Compound  Space group  System  Functional  Result  measured
ZnMoN2  No. 186  -  r2SCAN with spin-orbit coupling  spin splitting at the valence edge in r2SCAN 0.000 meV; Rashba coefficient of the valence edge in r2SCAN 0.05 eV Å; spin splitting at the conduction edge in r2SCAN 47 meV; valley splitting of the valence edge in r2SCAN 0.000 meV  -
Pd3As5Br21  No. 2  -  r2SCAN+rVV10  formation energy -0.44 eV per atom  -
elpasolite Cs2NaBiF6  -  -  PBE  bulk modulus 29 GPa  -
BaSr2TiS5  No. 140  -  HSE06  calculated least direct gap 2.07 eV  -
In2TeS  No. 160  -  r2SCAN+rVV10  density 5.11 g/cm³; energy above competing phases 41 meV/atom; cohesive energy 3.25 eV/atom  -
Bi2ThSe5  No. 164  -  r2SCAN+rVV10  density 6.99 g/cm³; energy above competing phases 64 meV/atom; cohesive energy 4.09 eV/atom  -
LaGdF6  No. 187  -  r2SCAN  density 6.58 g/cm³; energy above competing phases 49 meV/atom; cohesive energy 6.06 eV/atom  -
Cs2MgSi4  No. 216  -  r2SCAN  magnetic moment 0.00 μB per atom  -
BaCrVF7  No. 5  -  r2SCAN  magnetic moment 0.00 μB per atom  -
indium telluride chloride  No. 14  -  HSE06  calculated least direct gap 2.53 eV; calculated band gap with spin-orbit coupling 2.36 eV  -
AuAlSe2  No. 122  -  PBE  volume 24.9 Å³ per atom  -
Li5Zn6Sc3S13  P3m1  -  r2SCAN  density 3.28 g/cm³; energy above competing phases 34 meV/atom; cohesive energy 3.96 eV/atom  -
lithium thiophosphate  No. 186  -  r2SCAN+rVV10  density 1.92 g/cm³; energy above competing phases 26 meV/atom; cohesive energy 3.64 eV/atom  -
Cs2Ta4O11  R-3m  -  r2SCAN  density 5.63 g/cm³; energy above competing phases 122 meV/atom; cohesive energy 6.67 eV/atom  -
BaCoMnOS2  No. 11  transition: Néel  r2SCAN linear response, mean field  mean-field Néel temperature by linear response 742 K  -
YMgB8  No. 26  -  r2SCAN  shear modulus 94 GPa; Young's modulus 237 GPa  -
octasulfur monoxide  No. 2  -  r2SCAN+D4  magnetic moment 0.00 μB per atom  -
HfTiAl  No. 194  -  anisotropic Eliashberg theory in PBEsol  superconducting temperature by anisotropic Eliashberg theory 0.8 K  -
high-temperature trivanadium pentoxide  -  -  r2SCAN+U  largest atomic moment 1.67 μB; magnetisation 0.00 T  V3O5 (P2/c): ordered moment = 1.28 μB (for V, 1.5 K, neutron powder diffraction)
LiRuIF5  P-1  -  r2SCAN+rVV10  volume 15.8 Å³ per atom  -
YRhIn  No. 189  -  r2SCAN+rVV10  magnetic moment 0.00 μB per atom  -
monoclinic dysprosium oxide  No. 12  -  HSE06  formation energy -3.67 eV per atom  Dy2O3 (C-type, Ia-3): formation enthalpy = -1869 kJ/mol
GdPt4In  No. 216  -  r2SCAN  density 15.89 g/cm³; energy above competing phases 2 meV/atom; cohesive energy 5.72 eV/atom; states at Fermi level 0.55 per eV per atom  -
Ba2MgMoO6  No. 164  -  r2SCAN  volume 13.6 Å³ per atom  -